First-principles data

DFT-LDA run on CuCd4As3 (space group P-6m2), at 6 GPa finished: calculated band gap = 0.00 eV
DFT (PBEsol) run on hexagonal La2O2S (space group P-3m1), -0.75% biaxial strain in the (0001) plane finished: calculated band gap = 2.94 eV
rev-vdW-DF2 run on β-bismuth(I) iodide (space group No. 12), +0.5% biaxial strain in the (100) plane finished: calculated band gap = 0.52 eV; vs lab value: BiI (C2/m): band gap 0.12 eV (at 316 K, by angle-resolved photoemission, on a single crystal)
HSE06@PBE run on BiNbO4 (bismuth orthoniobate) (space group No. 65) finished: calculated band gap = 2.77 eV; vs lab value: BiNbO4 (Pnna): band gap 3.08 eV (powder, diffuse reflectance)
rev-vdW-DF2 run on MgSnO3 (magnesium metastannate) (space group No. 160) finished: calculated band gap = 0.00 eV; vs lab value: MgSnO3 (phase not stated): optical gap 3.38 eV (film, direct allowed, spray-deposited from 1:1 Mg:Sn solution, annealed at 500 C, Tauc plot)
DFT (PBEsol) run on InCuOTe (space group Pmm2), at 0.5 GPa finished: calculated band gap = 0.00 eV
DFT-LDA run on AlB2P3 (space group Cmcm) finished: calculated band gap = 0.47 eV
HSE06@PBE run on AlCdGa3MgSe8 (space group No. 160) finished: calculated band gap = 1.39 eV
HSE06 hybrid DFT run on MoS2, sheet finished: calculated band gap = 2.31 eV
WC run on CdSiO3 (cadmium metasilicate) (space group No. 155) finished: calculated band gap = 1.61 eV; vs lab value: CdSiO3 (P21/c): band gap 5.1 eV (powder, 10 K, synchrotron UV-VUV luminescence excitation edge)
rev-vdW-DF2 run on GeO2Sn (space group No. 99) finished: calculated band gap = 0.77 eV
HSE06 hybrid DFT run on Si7Sn5 (space group No. 156), +1.6% biaxial strain in the (10-10) plane, other dimensions held finished: calculated band gap = 0.26 eV